Simulation summary

| Compound | Space group | System | Functional | Remark | Result | measured |
|---|---|---|---|---|---|---|
| FeB-type TiSi | Pnma | (010) surface, 5.5 Å film | GGA-PBEsol | - | work function 4.2 eV | - |
| alpha-SnSe | Pnma | sheet, 2 layers | GGA-PBE | - | electron affinity 3.5 eV | SnSe (orthorhombic (GeS-type, Pnma)): electron affinity 4.03 eV ((100) face, photoemission plus optical absorption) |
| ordered Sn$_{0.2}$Si$_{0.8}$C | P3m1 | Sn$_\text{Si}^{×}$ (site 4 of 4), 30-atom cell, from the pure elements | LDA | doubtful: it includes the strain energy of another functional's geometry | defect formation energy 2.1 eV | - |
| ordered Ge$_{0.5}$Si$_{0.5}$P | - | two-dimensional structure | GGA-PBE | - | ionization potential 5.7 eV | - |
| Lu2Pd2In | - | (100) film, about 8 Å thick (on the ordered crystal's own axes), with Hf for the outermost Lu | r²SCAN | - | work function 4.0 eV | - |
| (001)-oriented cubic SrSi$_{2}$ surface | - | 8.1 Å film | r²SCAN | - | surface energy 0.9 J/m² | - |
| Co$_{3}$Ni | P4/mmm | - | MACE-MPA-0 (machine-learned potential) | - | shear modulus (Hill average) 109.0 GPa; Young's modulus (Hill average) 279.2 GPa; elastic constant C11 382.7 GPa; elastic constant C12 88.86 GPa; elastic constant C13 161.7 GPa; elastic constant C33 324.0 GPa | - |
| CrSBr | Pmmn | two-dimensional structure, 1 layer | HSE | - | largest spin moment on one atom 3.091 μB | - |
| (010)-oriented monoclinic Fe$_{3}$Se$_{4}$ surface | - | 6.8 Å film | GGA-PBE | - | mean distance to the nearest neighbour 2.315 Å; distance between the film's outermost nuclei 5.497 Å; shortest distance between two atoms 2.235 Å | - |
| SnSb$_{2}$Te$_{4}$ | R$\bar{3}$m | two-dimensional structure, 2 layers | LDA | - | cleavage energy 0.4 J/m² | - |
| (11$\bar{2}$0)-oriented B$_{2}$NP surface | R3m | 8.7 Å film | LDA | - | electron affinity 4.9 eV | - |
| (110)-oriented Cs$_{2}$Ga$_{2}$Br$_{3}$Cl$_{3}$ surface | Fmm2 | 15.0 Å film | r²SCAN | doubtful: it includes the strain energy of another functional's geometry | surface energy 0.1 J/m² | - |
| LiSc$_{2}$Pt | Fm$\bar{3}$m | - | r²SCAN | - | lattice constant a 6.587 Å; density 6.784 g/cm³; mean distance to the nearest neighbour 2.852 Å; shortest distance between two atoms 2.852 Å | - |
| (11$\bar{2}$0)-oriented TiNbN$_{2}$ surface | P$\bar{6}$m2 | 4.4 Å film | GGA-PBE | - | density of states within about 0.2 eV of the Fermi level 0.555 states/eV per atom | - |
| (001)-oriented TiN surface | - | 19.1 Å film | rev-vdW-DF2 | doubtful: it includes the strain energy of another functional's geometry | surface energy 1.7 J/m² | - |
| TiNbRu$_{4}$Al$_{2}$ | R$\bar{3}$m | - | r²SCAN | - | lattice constant a 4.316 Å; lattice constant c 21.14 Å | - |